DFT results

r2SCAN gives Al₃CN₂Ti₉ (P3̄m1) a mean density of states in a window of roughly ±0.4 eV centred on E_F of 0.857 states/eV per atom.
rVV10 predicts that Pt₂Re₂Se₅Te₃ (P3m1) has a mean density of states in a window of roughly ±0.4 eV centred on E_F of 0.603 states/eV per atom and a spin polarization near the Fermi level of 13.09 %.
PBEsol predicts that O₄Te₃U₄ (I4/mmm) (+4.5% [001] uniaxial strain, lateral dimensions fixed) (remark: doubtful) has a mean density of states in a window of roughly ±0.4 eV centred on E_F of 1.804 states/eV per atom and a spin polarization near the Fermi level of 95.14 %.
r2SCAN+rVV10 predicts that MnPd₉Ta₂ (I4/mmm) (under uniaxial strain of +2.4% in the [100] direction) (remark: not the ground state) has a mean density of states in a window of roughly ±0.4 eV centred on E_F of 0.491 states/eV per atom, a spin polarization near the Fermi level of 6.90 % and a maximum site-projected spin moment of 4.431 μB.
MS-PBEl gives Sn3Pb2Si (P3m1) (on the lattice of Sn3Ge2Si) a mean density of states in a window of roughly ±0.4 eV centred on E_F of 0.160 states/eV per atom.
PBEsol predicts that Ti6MnCo (Cmmm) has a mean density of states in a window of roughly ±0.4 eV centred on E_F of 1.235 states/eV per atom and a relative energy vs. I4/mmm ordering of -6.833 meV atom⁻¹.
HSE06 gives FeRu₆W (P4/mmm) (remark: not the ground state) a mean density of states in a window of roughly ±0.4 eV centred on E_F of 0.836 states/eV per atom, a spin polarization near the Fermi level of -1.46 % and a maximum site-projected spin moment of 3.422 μB.
r2SCAN gives AuCuV₁₀ (C2/m) (strained +1.5% in shear between [010] and [100]) a mean density of states in a window of roughly ±0.4 eV centred on E_F of 1.018 states/eV per atom, an energy relative to the unstrained structure of 0.621 meV atom⁻¹ and a τ of 0.999 GPa.
PBEsol gives AuNi₃Sn₂ (P6/mmm) (P6/mmm-type order, 67% pairs of dissimilar atoms) a mean density of states in a window of roughly ±0.4 eV centred on E_F of 0.683 states/eV per atom.
vdW-DF2 gives Pt₃Se₄Te₄V (P3m1) (spin polarisation off) a mean density of states in a window of roughly ±0.4 eV centred on E_F of 0.529 states/eV per atom.
optPBE-vdW predicts that FePt₉Ti₂ (P4/mmm) (remark: not the ground state) has a mean density of states in a window of roughly ±0.4 eV centred on E_F of 0.747 states/eV per atom, a spin polarization near the Fermi level of -31.18 % and a maximum site-projected spin moment of 3.288 μB.
vdW-DF-cx predicts that lanthanum chromate(V) (I4₁/a) (FM state) has a mean density of states in a window of roughly ±0.4 eV centred on E_F of 0.390 states/eV per atom, a spin polarization near the Fermi level of 95.44 % and a maximum site-projected spin moment of 0.880 μB.
HSE06 gives La₅Nb₂O₁₂ (C2/m) (+2.25% [100] uniaxial strain, lateral dimensions fixed) a mean density of states in a window of roughly ±0.4 eV centred on E_F of 0.077 states/eV per atom.
PBEsol predicts that WTi3O8 (Immm) (-1.2% biaxial strain in the (001) plane) (remark: doubtful: the average over energy may be far from the value at the Fermi level itself, and can even change the other way) has a mean density of states in a window of roughly ±0.4 eV centred on E_F of 0.498 states/eV per atom.
PBEsol gives TiNiSi-type CoGeMn a mean density of states in a window of roughly ±0.4 eV centred on E_F of 0.617 states/eV per atom, a spin polarization near the Fermi level of -31.74 % and a maximum site-projected spin moment of 2.968 μB. Experiment gives it an ordered moment of 3.54 μB (for Mn, 1.2 K, neutron powder diffraction).
LDA gives NiSe2 (Pbca) a mean density of states in a window of roughly ±0.4 eV centred on E_F of 0.646 states/eV per atom.